DFT results

RbMg$_4$P$_2$Sb [#123]; PET-OMat-S (machine-learned potential); formation energy -0.5 eV atom⁻¹
BaTeSe2 [P4mm]; PET-OMAD-S (machine-learned potential); volume per atom 30 Å³/atom
VRu2Si [P4/mmm]; LDA (remark: without LO-TO splitting); highest optical phonon frequency at Γ 401 1/cm
Pd$_3$In [#221], +1% axial strain in the [001] direction; r2SCAN; volume per atom 16 Å³/atom
K$_2$FeGeTe$_4$ [#121]; PET-OMat-S (machine-learned potential); volume per atom 34 Å³/atom
MoCu3 [Pmmn]; r2SCAN; lowest q = 0 optical phonon frequency ν$_{opt}$ (minus sign if imaginary) 96.90 1/cm
MgCdO2 [Pmmn], on the lattice of MgZnO2; HSE06+BSE; BSE refractive index at 589 nm 2.050
SrCaPt2Ga4 [Amm2]; HSE06; theoretical VBM–CBM gap 0.0 eV
K$_2$AlGaTe$_4$ [#121]; LDA; bulk elastic modulus 25 GPa
SrZrPt$_2$ [#123]; PBEsol; formation energy -0.9 eV atom⁻¹
ScInAl2N4 [P2/m]; MS2; directional harmonic mean hole mass ⟨1/m$_h$*⟩⁻¹ 0.564 m₀
AgGeSb [#216], constrained to the AgSnSb lattice; HSE06; N(E) within ~0.2 eV of E$_F$ 0.173 states/eV per atom; average electron speed at the Fermi level 5.658 10⁵ m/s
MoNi5 [P-62m]; LAK; N(E) within ~0.2 eV of E$_F$ 1.108 states/eV per atom
Zn4SSe3 [Cm]; GW (G0W0 from HSE06); theoretical minimum vertical band gap 3.083 eV
InGa$_2$N$_2$As [#156], under 15 GPa pressure; r2SCAN; N(E) within ~0.2 eV of E$_F$ 0.068 states/eV per atom
Mn$_2$AlB$_2$ MAB phase; HSE06; theoretical VBM–CBM gap 0.0 eV [experimental value: band gap = 0 eV (metallic, no gap)]
ZrTaO$_4$F [#17]; HSE06+BSE; lowest direct exciton binding energy 0.893 eV; BSE refractive index at 589 nm 2.138
RhP [#63]; PBEsol+DMFT; highest long-lived on-site d-electron moment in the paramagnetic (PM) phase 0.059 μB; largest instantaneous d-electron local moment 1.211 μB; m*/m$_{band}$ 1.078
Fe7Al2 [P-3m1]; r2SCAN; a 4.096 Å; lattice parameter c 7.456 Å; D$_{calc}$ 6.819 g cm⁻³; mean NN distance 2.442 Å; d$_{min}$(Fe–first shell) 2.389 Å; distance from iron to the furthest atom in its first coordination sphere 2.916 Å
CuAu-ordered CuAlSe$_2$ [#115]; HSE06 (remark: doubtful: it includes the strain energy of another functional's geometry); formation energy -0.8 eV atom⁻¹
Zr$_5$Mo [#12], (001) in-plane biaxial strain of +2.4%; PBEsol (remark: without LO-TO splitting); highest optical phonon frequency at Γ 189 1/cm
Y$_3$ZnCu$_2$ [#123]; HSE12; lowest q = 0 optical phonon frequency ν$_{opt}$ (minus sign if imaginary) 71.92 1/cm
BaCaMg [I4mm], +2% biaxial strain in the (110) plane; r2SCAN; lowest q = 0 optical phonon frequency ν$_{opt}$ (minus sign if imaginary) 81.05 1/cm
SiSn [#186], (0001) in-plane biaxial strain of -2%; PET-OMAD-S (machine-learned potential); volume per atom 26 Å³/atom